First-principles data

compound	symmetry	system	method	result	measured
CuBiS2	I-42d	-	DFT-PBE	ρ_calc 5.609 g cm⁻³; nearest-neighbor distance averaged over all atoms 2.445 Å; unit-cell parameter a 5.875 Å; lattice parameter c 11.55 Å; Bi-site bond length averaged over the 4 nearest neighbours 2.747 Å	CuBiS2 (emplectite, Pnma): density = 6.38 g/cm³ (298 K, specific gravity)
layered LiNiO2	-	-	DFT-PBEsol	density of states at the Fermi energy 0.557 states/eV per atom; spin polarization near EF 100 %; largest on-site spin moment 0.736 Bohr magnetons	-
ordered SnSe1.25S0.75	Cm	-	PBE+D3(BJ)	bulk modulus 34 GPa	-
hexagonal BN	-	uniaxial [0001] strain of +2%	hybrid DFT (HSE06)	calculated bandgap energy 4.9 eV	unstrained BN (hexagonal, P63/mmc): band gap = 5.9 eV (direct)
ScAlO3	R32	-	MACE-MPA-0 (machine-learned potential)	Hill shear modulus 97.54 GPa; Young's modulus E in the Hill approximation 249.9 GPa; elastic constant C11 350.8 GPa; elastic constant C12 144.8 GPa; elastic constant C13 108.7 GPa; elastic constant C33 297.9 GPa	ScAlO3 (perovskite, Pnma): shear modulus = 140 GPa (isotropic aggregate value)
L12 Ni3Pt	-	-	DFT (r2SCAN)	V/N 12 Å³/atom	-
ordered GaP0.6As0.4	R3m	-	DFT-PBE	me* 0.06 mₑ	-
Mo4S5Se3	P3m1	+2.4% biaxial strain in the (0001) plane	PET-OMat-S+D3(BJ) (machine-learned potential)	energy difference ΔE with respect to the unstrained lattice 15.34 meV/atom; direction-averaged in-plane stress σip (positive for tension) 5.491 GPa	-
Sc2TaNbO8	P2	+2.4% uniaxial strain along [100], other dimensions held	MACE-MPA-0 (machine-learned potential)	energy difference ΔE with respect to the unstrained lattice 5.406 meV/atom; uniaxial stress (tension positive) 5.968 GPa	-
In4GaAlP6	Cm	+1.12% shear strain between [001] and [010]	HSE06@PBE	calculated direct band gap 1.768 eV	-
ordered Mg0.5Zn0.5O	Cm	under biaxial strain of +1% in the (010) plane	DFT (LDA)	directionally averaged hole effective mass (harmonic mean) 0.856 mₑ; energy difference ΔE with respect to the unstrained lattice 1.385 meV/atom; direction-averaged in-plane stress σip (positive for tension) 1.899 GPa	-
ordered In0.5Ga0.5As0.5Sb0.5	Pmm2	under biaxial strain of -1.5% in the (010) plane	DFT (LDA)	energy difference ΔE with respect to the unstrained lattice 4.461 meV/atom; direction-averaged in-plane stress σip (positive for tension) -1.738 GPa	-
1T-ZrS2	-	using the ZrSe2 cell parameters	PBE+D3(BJ)	nearest-neighbor distance averaged over all atoms 2.584 Å; S-site bond length averaged over the 3 nearest neighbours 2.584 Å	-
Al6P5As	C222	-	DFT (LDA)	directionally averaged hole effective mass (harmonic mean) 0.319 mₑ	-
matlockite-type BaFCl	-	-	DFT-PBE	V/N 24 Å³/atom	volume = 23.25 Å³/atom (diffraction)
CrTi3HfN5	I4mm	-	DFT-PBEsol	V/N 10 Å³/atom	-
Cu6SeS5	Cm	under biaxial strain of -2.4% in the (010) plane	DFT (r2SCAN)	unit-cell parameter a 6.467 Å; lattice constant b 3.856 Å; lattice parameter c 16.08 Å; ρ_calc 5.139 g cm⁻³; nearest-neighbor distance averaged over all atoms 2.205 Å; shortest Se–neighbor distance in the first coordination shell 2.224 Å	-
RuWCN	P-6m2	at 3 GPa	DFT (r2SCAN)	density of electronic states g(E) within roughly 0.2 eV on either side of the Fermi level 0.633 states/eV per atom	-
TiReS2Se2	P3m1	on the lattice of SnReS2Se2	DFT (LDA)	net magnetic moment μ 0.0 μB per atom	-
ZrSnSe4	-	sheet, -1.2% biaxial strain in its plane	DFT-PBEsol	calculated bandgap energy 0.0 eV	-
IrRh2Sn	I4/mmm	+1.2% uniaxial strain along [001]	MACE-MPA-0 (machine-learned potential)	energy difference ΔE with respect to the unstrained lattice 1.270 meV/atom; uniaxial stress (tension positive) 2.235 GPa	-
KCuBrI	R3m	under an applied pressure of 1.5 GPa	DFT-PBE	me* 0.24 mₑ	-
ordered Hf0.25Ti0.75Si0.5Ge0.5	Pm	-	DFT-PBE	density of electronic states g(E) within roughly 0.2 eV on either side of the Fermi level 0.312 states/eV per atom	-
GeF2	Pnma	under biaxial strain of -1.5% in the (001) plane	PBE+D3(BJ)	calculated direct band gap 4.376 eV	-
TiHf2NbSi4	Pmmm	-0.8% biaxial strain in the (100) plane	DFT-PBEsol	d_max from Si to its first coordination shell 2.990 Å; perpendicular strain ε⊥ along the (100) normal 0.745 %	-
InGaAlP3	P3m1	-	DFT-PBE	calculated direct band gap 1.018 eV	-
HfZrNbN3	I4mm	-0.8% biaxial strain in the (001) plane	DFT-PBE	perpendicular strain ε⊥ along the (001) normal 0.371 %	-
TaSbO5	I4mm	-	DFT (r2SCAN)	calculated bandgap energy 2.5 eV	-
CaNi5	P6/mmm	-	DFT-PBEsol	net magnetic moment μ 0.4 μB per atom	-
YAgSTe	Pmm2	-	PET-OMat-S+D3(BJ) (machine-learned potential)	ΔHf -1.1 eV/atom	-
BaSrRuTiO6	I-4m2	-	hybrid DFT (HSE06)	net magnetic moment μ 0.2 μB per atom	-
vacancy-ordered double perovskite Cs2PbCl6	Fm-3m	uniaxial [111] strain of +0.75%	MACE-MPA-0 (machine-learned potential)	V/N 37 Å³/atom	unstrained Cs2PbCl6 (Fm-3m): volume = 31.57 Å³/atom (diffraction)